Calculated properties

Formula  Space group  Case  Functional  Remark  Result  measured
TiW3B4  Pmm2  spin-orbit: if heavy  Ziman's formula (on r2SCAN's electron-phonon coupling, with PBEsol's spin-orbit correction)  -  relative increase in electron-phonon resistivity with temperature at 300 K in r²SCAN (spin-orbit correction included, if any) 0.432 % per K  -
BaSrMn2O6  P63/mmc  -  r2SCAN+U  -  maximum phonon frequency ω<sub>max</sub> at the Gamma point (no NAC) 771 cm⁻¹; IR intensity ratio I<sub>max</sub>/ΣI 35 %; integrated molar absorption coefficient of the strongest IR line 4120 km/mol per formula unit; volume-normalised total infrared band strength 97.36 km/mol per Å³; frequency of the most intense IR-active mode 535 cm⁻¹  -
K<sub>2</sub>B<sub>2</sub>S<sub>5</sub>  Pbcn, orthorhombic  -  HSE06  -  theoretical minimum direct band gap 3.69 eV; ρ 1.44 g cm⁻³; ΔE vs. competing phases 9 meV/atom  -
CsAg<sub>2</sub>TaTe<sub>4</sub>  Pna2<sub>1</sub>, orthorhombic  -  r2SCAN  -  volume per atom 37.2 Å³ per atom  -
HfZrAl6  I4/mmm  -  r2SCAN  -  ΔH<sub>f</sub> -0.47 eV per atom  -
In<sub>2</sub>Sn<sub>2</sub>Sb<sub>3</sub>  R-3m, rhombohedral  -  the RPA on the rivals' mixture (on r2SCAN's orbitals)  -  energy relative to the competing phase assemblage in the random-phase approximation 67 meV/atom  -
LiWOF4  P4/n  -  r2SCAN+U  -  G 19 GPa; Young's modulus 46 GPa  -
Al2Si2O7  Pmn21  -  HSE06  -  volume per atom 15.2 Å³ per atom  -
La2ZnGaSiAsO2  R3m  -  r2SCAN  -  volume per atom 19.6 Å³ per atom  -
spinel MgCr<sub>2</sub>O<sub>4</sub>  -  -  HSE06  -  theoretical bandgap energy 4.76 eV  MgCr2O4 (Fd-3m): band gap 3.47 eV (nanostructure, UV-vis absorbance)
KBa<sub>3</sub>POTe  I4mm, tetragonal  element: Ba  r2SCAN, harmonic  -  lowest Γ-point optical phonon frequency (r2SCAN, negative if imaginary) 29 cm⁻¹; highest Γ-point phonon frequency without LO-TO splitting (r2SCAN) 293 cm⁻¹; lowest phonon frequency at cell-doubling wave vectors from r2SCAN (negative values denote imaginary modes) -23 cm⁻¹; r²SCAN minimum phonon frequency (negative if imaginary, otherwise set to 0) -23 cm⁻¹; r²SCAN maximum phonon frequency ω<sub>max</sub> 368 cm⁻¹  -
Be<sub>7</sub>SiN<sub>6</sub>  R-3m, rhombohedral  -  a fit to the RPA's screening (on r2SCAN's bands)  -  range-separation parameter μ 1.47 Å⁻¹  -
Zr<sub>2</sub>Ir<sub>2</sub>GeTe  P-4m2, tetragonal  gap: HSE06, wavelength: 365, period: 100, width: 30, height: 150  PBEsol with the gap of HSE06, with independent particles  -  film refractive index at 365 nm 4.87; extinction coefficient κ of the film at a wavelength of 365 nm 2.12  -
GaVO4  P-1  -  r2SCAN  -  volume per atom 12.5 Å³ per atom  -
AlSb  F-43m  -  AMSET without the carriers' screening of phonons (r2SCAN's bands fitted to HSE06's, with spin-orbit coupling)  -  S (AMSET, p = 10¹⁹ cm⁻³, T = 600 K) 346 μV/K; intrinsic hole–polar-phonon scattering rate at 600 K 21.4 per ps; relative contribution of polar optical phonons to hole scattering in the pure crystal at 600 K 81 %; AMSET electrical conductivity at 600 K for a hole concentration of 10¹⁹ cm⁻³ 151 S/cm  -
(NO)(PF<sub>6</sub>)  R3, rhombohedral  -  a learned potential, harmonic, on a structure that the potential relaxed and DFT didn't  -  MLIP-predicted lowest ω<sub>opt</sub>(Γ) (< 0 if imaginary) -34 cm⁻¹; ML-potential frequency of the top Gamma-point phonon excluding the LO shift 2427 cm⁻¹; lowest phonon frequency at cell-doubling wavevectors from a machine-learning potential (negative if imaginary) -35 cm⁻¹; wavenumber of the largest imaginary mode from a machine-learned force field (written as negative, 0 if absent) -40 cm⁻¹; MLIP maximum phonon frequency 2429 cm⁻¹  -
SrLaBi2S4F2  P4mm  -  r2SCAN  -  volume per atom 22.3 Å³ per atom  -
Ba2AuP  I41/amd  -  strained cells' levels (r2SCAN, without spin-orbit coupling)  -  electron DP constant 1.5 eV  -
KIrTe<sub>2</sub>  R-3m, rhombohedral  carriers: electrons  PBEsol, with HSE06's band energies  -  n-type density-of-states effective mass from HSE06 bands 1.01 m₀  -
guyanaite (CrO(OH))  Pmn2<sub>1</sub>, orthorhombic  -  r2SCAN+U, with HSE06's ε∞  -  highest Γ-point phonon frequency including LO–TO splitting 2657 cm⁻¹  -
TiNbN<sub>2</sub>  P4/mmm, tetragonal  -  r2SCAN  -  bulk modulus K 312 GPa  -
LiLaGaNbN4  P31  -  r2SCAN  -  G 60 GPa; Young's modulus 150 GPa  -
CaO<sub>2</sub>  C2/c, monoclinic  -  r2SCAN  -  ρ 3.24 g cm⁻³; ΔE vs. competing phases -5 meV/atom; cohesive energy (E<sub>coh</sub>) 4.75 eV per atom  CaO2 (I4/mmm): density 3.23 g/cm³
Ag<sub>2</sub>Hg<sub>2</sub>GaAsSe<sub>6</sub>  Cm, monoclinic  -  r2SCAN  -  ΔH<sub>f</sub> -0.29 eV per atom  -
BaSnGe  Pnma, orthorhombic  -  r2SCAN  -  ΔH<sub>f</sub> -0.62 eV per atom  -
SrPrIO<sub>6</sub>  P-31c, trigonal  -  r2SCAN0  4f levels left out  theoretical bandgap energy 5.88 eV  -
SnONH  Pnma  (010) surface  r2SCAN+rVV10  -  specific surface energy 1.30 J/m2  -
Sb2O2(SO4)  C2/c  gap: G0W0  the Bethe-Salpeter equation (on r2SCAN's bands, from G0W0's gap)  -  theoretical excitation energy of the lowest bright exciton (using the G0W0 quasiparticle gap) 4.71 eV  -
Sc<sub>4</sub>ZrAu<sub>5</sub>(111) slab  P4/m, tetragonal  -  r2SCAN  -  specific surface energy 1.43 J/m2  -
Cs8NaYZr3As8  P222  -  r2SCAN  -  net magnetization 0.00 μB/atom  -
MgZr<sub>2</sub>SnSe<sub>6</sub>  R3, rhombohedral  -  r2SCAN+rVV10  -  ρ 5.20 g cm⁻³; ΔE vs. competing phases 83 meV/atom; cohesive energy (E<sub>coh</sub>) 4.60 eV per atom  -
Ni<sub>3</sub>Pt<sub>7</sub>  C2/m, monoclinic  -  r2SCAN  -  maximum local magnetic moment 1.06 μ_B; magnetization 0.40 T; absolute value of the spin polarization at E<sub>F</sub> 30 %; FM stabilisation energy against the most favourable competing order 27 meV per magnetic atom  -